DFT results

At the EAM (force field) level, the (010) surface of MoAg [P21/m] (10.2 Å film) (remark: doubtful) shows a surface energy of 1.54 J/m2.
According to PBE+D3(BJ), a sheet of 1T-HfSe2 [P-3m1] (3 layers) has an electron affinity of 5.06 eV.
At the DFT (LDA) level, a neutral interstitial copper atom in trigonal Te [P3221, no. 154] (supercell size: 27 atoms) shows a calculated gap between filled and empty levels of 0.000 eV.
According to DFT-PBEsol, a nitrogen-for-carbon substitution (next to 1 Si) in Pt2Si3C3Sn2 [P3m1, no. 156] (1 in every 12 substituted) has a lattice constant a of 3.200 Å, a lattice constant c of 16.53 Å, a mean distance from the doped site to its nearest neighbour of 1.772 Å and a change in volume per atom of -0.339 %.
According to DFT (LDA), a film with its surfaces parallel to the (110) planes of HfC (hafnium carbide) (≈10 Å thick, C → S substitution at the outermost C sites) has a work function of 3.88 eV.
According to SCAN, the (0 1 0) surface plane of Cd2HgSTe2 [Imm2, no. 44] (4.5 Å thick) (remark: doubtful: it includes the strain energy of another functional's geometry) has a surface energy of 0.20 J/m2.
At the WC level, D03 FeCo3 (remark: doubtful: it includes the strain energy of another functional's geometry) shows an energy of mixing from Fe and Co in the Im-3m structure of -27.19 meV/atom.
According to SevenNet-0 (machine-learned potential), a lead-for-bismuth substitution (site 3 of 4) in ordered BiI0.75Br0.25 [Cm, no. 8] (1 in every 12 substituted) (remark: doubtful: it includes the strain energy of another functional's geometry) has a substitution energy of -0.46 eV.
At the DFT-PBE level, In2Ga3AlSb6 (indium gallium aluminum antimonide) [P3m1, no. 156] shows a lattice constant a of 4.498 Å and a lattice constant c of 22.06 Å.
According to DFT (LDA), a sheet of Mo3SeS2Te3 (remark: doubtful) has an ionization energy of 4.91 eV.
At the PET-OMat-S (machine-learned potential) level, LiCo3Fe3Si4 (lithium cobalt iron silicide) [R3m, no. 160] shows a bulk modulus of 177 GPa.
According to DFT-r2SCAN, the (1 0 0) surface plane of CrNbO4 (chromium niobium oxide) [I-4m2, no. 119] (5.8 Å thick) has a mean distance to the nearest neighbour of 1.893 Å, a distance between the film's outermost nuclei of 4.458 Å and a shortest distance between two atoms of 1.803 Å.
As measured, bulk Ga2O3 (α, corundum, R-3c) has a band gap of 5.1 eV. According to GLLB-SC, the (0001) surface plane of alpha-Ga2O3 [R-3c, no. 167] (4.5 Å thick) has a calculated band gap of 5.17 eV.
According to rigid-ion Morse (force field), the (0001) surface plane of Gd2O3 (gadolinium oxide) [R-3c, no. 167] (10.1 Å thick) has a surface energy of 1.27 J/m2.
At the PBEsol+D3(BJ) level, an arsenic-for-sulfur substitution (4-fold site) in hexagonal CuS (5.56% As doping) shows a density of states within about 0.4 eV of the Fermi level of 0.325 states/eV per atom.
According to DFT-PBE, Ga2Al2GeO8 [C2/m, no. 12] has a lattice constant a of 12.24 Å, a lattice constant b of 3.005 Å and a lattice constant c of 9.381 Å.
At the DFT-PBE level, InGa2Sb3 (indium gallium antimonide) [P3m1, no. 156] shows a lattice constant a of 4.500 Å and a lattice constant c of 11.02 Å.
At the EAM (force field) level, the (0 1 0) surface plane of intermetallic Fe3PtPdNi [Amm2, no. 38] (5.5 Å thick) shows a surface energy of 2.03 J/m2.
According to DFT (LDA), a neutral oxygen vacancy (site 2 of 10) in ordered Ta1.5Nb0.5O5 [Pm, no. 6] (28-site supercell, all Δμ = 0 relative to the elemental phases) (remark: doubtful: it includes the strain energy of another functional's geometry) has a formation energy of 6.14 eV.
Experiment gives Nb2N (phase not stated) a band gap of 0 eV (a metal, no gap). According to SCAN, beta-Nb2N [P-31m] has a calculated band gap of 0.00 eV.
At the DFT-PBE level, a phosphorus-for-boron substitution in RhB (rhodium boride) [P63/mmc, no. 194] (1 in every 16 substituted) shows a density of states within about 0.4 eV of the Fermi level of 0.206 states/eV per atom.
At the MACE-MPA-0+D3(BJ) (machine-learned potential) level, Cu3In2AlO6 (copper indium aluminum oxide) [C2/m, no. 12] shows a volume of 12.6 Å³/atom.
At the DFT-PBE level, Si substituting for As in RbKAs2F12 [P-1] (1 in 4) (remark: doubtful) shows a net spin moment of the cell of 0.000 μB and a largest spin moment on one atom of 0.000 μB.
According to DFT-PBEsol, CuPt-ordered InP0.5As0.5 has a volume of 26.6 Å³/atom.
According to DFT (LDA), the (0 1 0) surface plane of TiNiGe (titanium nickel germanide) [Pnma, no. 62] (3.8 Å thick) has a work function of 4.67 eV.
When Mg0.5Zn0.5O (alloy) is measured, the band gap is 4.5 eV (film, metastable solid solution). At the HSEsol level, a neutral native oxygen interstitial in ordered Mg0.5Zn0.5O [R-3m, no. 166] (-1.6% equibiaxial strain in (0001) ∥ cubic {111}, supercell size: 28 atoms) shows a calculated widest gap near the Fermi level of 4.381 eV and a calculated gap between filled and empty levels of 4.381 eV.
According to DFT-PBEsol, a neutral antimony antisite on the arsenic site (site 2 of 2) in ordered GaP0.25As0.5Sb0.25 [Pmm2, no. 25] (32-site supercell, all Δμ = 0 relative to the elemental phases) has a formation energy of 0.53 eV.
At the DFT-PBE level, Mg2MnB6 (magnesium manganese boride) [C2/m, no. 12] shows a formation energy of -0.15 eV/atom.
According to DFT-r2SCAN, HfO2 [C2/m] has a shortest distance between two atoms of 1.908 Å.
At the DFT-PBEsol level, Si substituting for Sb in a sheet of BiSbTe3 (under +0.8% of biaxial strain in its plane, 14.3% Si) shows a height between the outermost atoms of 7.368 Å, a mean distance from the doped site to its 6 nearest neighbours of 2.851 Å and a change in area per atom of 0.000 %.
Experimentally, FeN (F-43m) has a volume of 9.99 Å³/atom (diffraction). At the PET-OMat-S (machine-learned potential) level, zinc-blende FeN [F-43m] shows a volume of 9.4 Å³/atom.
At the MACE-MPA-0+D3(BJ) (machine-learned potential) level, ScAlN2 [Pmn21] shows a formation energy of -1.64 eV/atom.